How well do first-principles methods describe Ba2CaCuCr2F14 (C2/c)?

Volume
- calculated, r2SCAN+U: 13.52 Å³/atom
- expt.: 13.40 Å³/atom (diffraction)